Calculated properties

According to DFT (LDA), a two-dimensional crystal of Pb2SSe (under an in-plane biaxial strain of +1.6%) (remark: doubtful) has a hole mass (harmonic mean over directions) of 0.178 m_e, an energy relative to the unstrained cell of 5.343 meV/atom and a mean in-plane stress, positive in tension of 1.147 N/m.
At the rev-vdW-DF2 level, SiSSe (Pmm2) (remark: doubtful: it relaxed to a cell whose proportions differ from the given one's by over 8%) shows a volume of 23 Å³ per atom.
When HfS3 (monoclinic ZrSe3-type, P21/m) is measured, the smallest direct gap is 2.3 eV (nanostructure, UV-vis-NIR absorption). According to r2SCAN+D3(BJ), orthorhombic HfS3 (hafnium sulfide) (Cmcm) (under biaxial strain of -1% in the (010) plane) has a calculated smallest direct gap of 1.195 eV.
According to r2SCAN50, monoclinic Hg3HfSe2Br6 (P2_1/c) has a calculated band gap of 5.7 eV.
At the DFT-PBEsol level, tetragonal Ru2NiAl intermetallic (P4/mmm) shows an elastic Debye temperature of 509.6 K.
In the lab, unstrained Ag2GeS3 (Cmc21) shows a smallest direct gap of 2.13 eV (powder, UV-vis diffuse reflectance). At the DFT-r2SCAN level, monoclinic Ag2GeS3 (Cc) (under biaxial strain of +1.5% in the (001) plane) shows a calculated smallest direct gap of 0.879 eV.
According to DFT-PBEsol, Mg3Cu4Ga (I4/mmm) has a bulk modulus of 87 GPa.
According to LC-ωPBE, hexagonal RbKNaAs (rubidium potassium sodium arsenide) (P6_3mc) has a volume of 33 Å³ per atom.
At the DFT-PBEsol level, tetragonal SiGa (I-4m2) shows a volume of 17 Å³ per atom.
At the vdW-DF2 level, triclinic C6H6AlIO2 (P-1) (remark: doubtful) shows an electron effective mass of 4.05 electron masses.
At the DFT-PBEsol level, RhCu2Al4 (Cmmm) (+2% biaxial strain in the (001) plane, other dimensions held) shows a density of states within about 0.2 eV of the Fermi level of 0.249 states/eV per atom and a mean in-plane stress, positive in tension of 6.125 GPa.
According to PET-OMAD-S (machine-learned potential), hexagonal MgZnGe (magnesium zinc germanide) (P6_3/mmc) has a bulk modulus of 57 GPa.